First-principles data

In experiments on LuNi5 (P6/mmm), the volume is 13.39 Å³/atom (diffraction). Within DFT-LDA, intermetallic LuNi$_{5}$ in P6/mmm (remark: doubtful) is found to have a volume of 12.3 Å³/atom.
Within DFT (PBEsol), Pb$_{2}$S$_{3}$ (lead sulfide) in P2$_{1}$/c (pressure: 0.5 GPa) is found to have a volume of 24.6 Å³/atom.
Pb4SnSe3Te2 in R3m (-0.75% biaxial strain in the (11-20) plane) was studied in r2SCAN meta-GGA, where its volume equals 30.8 Å³/atom.
Within r2SCAN meta-GGA, GeSiO$_{4}$ in Cm (Cm ordering, 75% unlike pairs) is found to have a volume of 18.5 Å³/atom.
Within PET-OMat-S (machine-learned potential), intermetallic Ce$_{2}$PdIn$_{8}$ in P4/mmm (-1.5% uniaxial deformation along [100]) is found to have a volume of 25.0 Å³/atom.
Within r2SCAN meta-GGA, PbAgTeF in P4/nmm is found to have a volume of 22.6 Å³/atom.
Within HSE06 hybrid DFT, Mn2Al3Ga3 in C222 (+1.2% biaxial strain in the (001) plane) (remark: doubtful) is found to have a volume of 16.4 Å³/atom.
When MgO (Fm-3m) is measured, the volume is 9.35 Å³/atom (300 K, diffraction). Within DFT (PBEsol), CsCl-type MgO is found to have a volume of 9.1 Å³/atom.
Experimentally, unstrained Se (P3121) has a volume of 26.10 Å³/atom (diffraction). trigonal Se in P3121 (+3% uniaxial strain along [11-20]) was studied in MACE-MPA-0+D3(BJ) (machine-learned potential), where its volume equals 29.0 Å³/atom.
WTi5Al2 in P-4m2 was studied in DFT (PBEsol), where its volume equals 15.9 Å³/atom.
Experimentally, unstrained SrAl2O4 (P21) has a volume of 13.71 Å³/atom (diffraction). SrAl2O4 in P21 (-0.5% biaxial strain in the (100) plane) was studied in DFT (PBEsol), where its volume equals 13.6 Å³/atom.
HfTaNbN$_{3}$ (hafnium tantalum niobium nitride) in P3m1 was studied in MS2, where its volume equals 10.9 Å³/atom.
Within MACE-MPA-0 (machine-learned potential), PbSnZn$_{2}$Te$_{4}$ (lead tin zinc telluride) in C2/m (remark: doubtful: it relaxed to a cell whose proportions differ from the given one's by over 8%) is found to have a volume of 29.8 Å³/atom.
intermetallic Cd$_{3}$NbAu$_{4}$ in P4/mmm was studied in r2SCAN meta-GGA, where its volume equals 18.4 Å³/atom.
Within PET-MAD-S 1.6 (machine-learned potential), MgHf4N5 in Immm is found to have a volume of 11.4 Å³/atom.
Measurements on S (Pnnm) at ambient pressure find a volume of 26.05 Å³/atom (diffraction). S in Pnnm (at 6 GPa) was studied in PET-OMat-S+D3(BJ) (machine-learned potential), where its volume equals 19.4 Å³/atom.
Measurements on Bi2Se3 (R-3m) find a volume of 28.38 Å³/atom (diffraction). Within DFT (PBEsol), Bi$_{2}$Se$_{3}$ (bismuth selenide) in R$\bar{3}$m is found to have a volume of 26.5 Å³/atom.
Within MACE-MPA-0 (machine-learned potential), Ca$_{3}$ZnO$_{4}$ (calcium zinc oxide) in Amm2 is found to have a volume of 17.3 Å³/atom.
Within CHGNet 0.3.0 (machine-learned potential), Cu$_{4}$ZnCdGe$_{2}$S$_{2}$Se$_{6}$ in Cm (pressure: 4.5 GPa) is found to have a volume of 20.8 Å³/atom.
SrCaPb2S4 in Imma was studied in MACE-MPA-0 (machine-learned potential), where its volume equals 26.5 Å³/atom.
Within DFT (PBEsol), La$_{2}$Hg$_{6}$SiGe in Amm2 is found to have a volume of 23.3 Å³/atom.
Measurements on O10 P2 Pb2 U1 (P-1) find a volume of 15.32 Å³/atom (diffraction). Within MACE-MPA-0 (machine-learned potential), O10 P2 Pb2 U1 in C2/m, #12 (remark: doubtful: it relaxed to a cell whose proportions differ from the given one's by over 8%) is found to have a volume of 17.0 Å³/atom.
SnGeSi4 in Cm was studied in SCAN, where its volume equals 22.5 Å³/atom.
Within DFT (PBEsol), intermetallic PdPt$_{5}$ in C2/m is found to have a volume of 14.9 Å³/atom.
Experiment gives C51H33Cl3O4S4 (P1) a volume of 11.00 Å³/atom (150 K, diffraction). Within rVV10, C$_{51}$H$_{33}$Cl$_{3}$O$_{4}$S$_{4}$ in P1 is found to have a volume of 10.7 Å³/atom.
Within PET-OMat-S (machine-learned potential), intermetallic Ti$_{4}$Ru$_{2}$NiAl$_{9}$ in P4mm is found to have a volume of 15.0 Å³/atom.
Within r2SCAN meta-GGA, Ga$_{2}$Al$_{5}$Sb$_{7}$ (gallium aluminum antimonide) in R3m is found to have a volume of 29.4 Å³/atom.
Within DFT (PBEsol), NdCuCoP2 in I-4m2 is found to have a volume of 14.4 Å³/atom.
Cd4MgHgSe4Te2 in Pmm2 (at 4.5 GPa) was studied in HSE06 hybrid DFT, where its volume equals 28.3 Å³/atom.
Within rMS-RPBEl, Pb$_{3}$HgTe$_{4}$ (lead mercury telluride) in P4/mmm (pressure: 6 GPa) is found to have a volume of 29.4 Å³/atom.
Within DFT (PBEsol), Hf$_{2}$CoIr$_{2}$NiAl$_{2}$ in P$\bar{4}$m2 is found to have a volume of 14.6 Å³/atom.
Sc$_{2}$CoAs (scandium cobalt arsenide) in Amm2 ((010) in-plane biaxial strain of -1.2%) was studied in HSE06 hybrid DFT, where its volume equals 17.0 Å³/atom.